SevenNet-0 (machine-learned potential) predicts that Th2Zn (I4/mcm) (remark: without LO-TO splitting) has a top optical phonon of 176 cm⁻¹. In experiments on Ge (Fd-3m), the highest zone-centre phonon is 301 cm⁻¹ (Raman spectroscopy). DFT-PBEsol predicts that BC8 germanium (remark: without LO-TO splitting) has a top optical phonon of 251 cm⁻¹.